DFT results

PBE0@PBE gives tungsten dioxide (WO2) [P6_3/mmc] a calculated direct band gap of 2.923 eV. HSE06@PBE gives GeSi [P6_3/mmc] a calculated direct band gap of 1.294 eV. HSE06@PBE predicts that 3C-silicon carbide has a calculated direct band gap of 5.747 eV. In the lab, it shows a smallest direct gap of 6.0 eV (3C, 298 K). DFT-PBEsol gives the (001) surface of GeSiO4 [P-421m] (16.7 Å film) a calculated direct band gap of 0.928 eV. hybrid DFT (HSE06) predicts that beta-molybdenum disilicide [P6_222] has a calculated direct band gap of 1.104 eV. DFT-PBE predicts that the (0001) face of As2Cd2Sr [P-3m1] (22.0 Å film) (remark: doubtful: the gap is so narrow that the bands may be crossed or inverted) has a calculated direct band gap of 0.104 eV. HSE06@PBE predicts that sodium lutetium sulfide (NaLuS2) [R-3m] has a calculated direct band gap of 4.405 eV. DFT (r2SCAN) gives the (110) surface of zinc-blende AlP [F-43m] (11.7 Å film) a calculated direct band gap of 2.009 eV. When bulk AlP (zincblende, F-43m) is measured, the smallest direct gap is 3.63 eV (4 K, optical). r2SCAN+rVV10 gives a freestanding sheet of Ge2SeTe [Pmc2_1] (1 layer) a calculated direct band gap of 1.036 eV. r2SCAN+D4 gives a freestanding sheet of Bi4S5Se [Pm] (1 layer) a calculated direct band gap of 1.683 eV. r2SCAN+rVV10 gives a thin (100)-oriented layer of stannic oxide (SnO2) (about 7 Å thick) a calculated direct band gap of 2.062 eV. HSE06@PBE predicts that the (010) face of M'-yttrium tantalate [P2/c] (5.4 Å film) has a calculated direct band gap of 6.636 eV. When bulk YTaO4 (C2/c) is measured, the optical gap is 5.0 eV (single crystal, absorption edge from Tauc plots of polarized transmittance). DFT (r2SCAN) gives the (11-20) face of anti-CdCl2-type caesium oxide [R-3m] (14.4 Å film) a calculated direct band gap of 1.175 eV. In the lab, bulk Cs2O (R-3m) shows a smallest direct gap of 2.2 eV (powder, 4.2 K, optical absorption). HSE06@PBE gives the (010) face of Ca3O4Sr [C2/m] (6.9 Å film) a calculated direct band gap of 3.534 eV. DFT (LDA) gives a freestanding sheet of SSeTi [P6_3mc] (1 layer) a calculated direct band gap of 0.759 eV. HSE03 predicts that a freestanding sheet of Sb2SnTe4 [R-3m] (1 layer) has a calculated direct band gap of 0.999 eV.